TaRuCa2O6 (I4/m)
functional: DFT-PBE
formation energy per atom: -2.4 eV/atom

Nb2Al3C4 (P63/mmc)
functional: SevenNet-l3i5 (machine-learned potential)
formation energy per atom: -0.3 eV/atom

Ge2TeSe (Pmc21)
functional: PET-OMAD-S (machine-learned potential)
remark: doubtful: it includes the strain energy of another functional's geometry
formation energy per atom: -0.1 eV/atom

Fe8NiCo3 (Pm-3m)
functional: DFT-PBEsol
formation energy per atom: 0.6 eV/atom

TiMoN2 (P3m1)
functional: DFT-PBEsol
remark: doubtful: it includes the strain energy of another functional's geometry
formation energy per atom: -1.2 eV/atom

NiCoCu2 (P2/m)
functional: DFT-PBEsol
remark: doubtful: it includes the strain energy of another functional's geometry
formation energy per atom: 0.2 eV/atom

Ag4Pt (Immm)
functional: DFT-PBE
remark: doubtful: it includes the strain energy of another functional's geometry
formation energy per atom: 0.0 eV/atom

Be12Ti (I4/mmm)
functional: DFT-PBEsol
formation energy per atom: -0.1 eV/atom

MgNb2O6 (magnesium niobate) (P42/mnm)
functional: DFT-PBE
remark: doubtful: it includes the strain energy of another functional's geometry
formation energy per atom: -2.6 eV/atom
measured: MgNb2O6 (Pbcn): formation enthalpy = -2576 kJ/mol (powder, DSC heat of reaction of MgO with Nb2O5)

BiAl2ScO6 (R3)
functional: DFT (LDA)
remark: doubtful: it includes the strain energy of another functional's geometry
formation energy per atom: -3.0 eV/atom

SnSi3C2Ge2 (Cm)
functional: DFT (LDA)
formation energy per atom: 0.3 eV/atom

TaSe2 (tantalum diselenide) (P63/mmc)
functional: r2SCAN+rVV10
remark: doubtful: it includes the strain energy of another functional's geometry
formation energy per atom: -0.9 eV/atom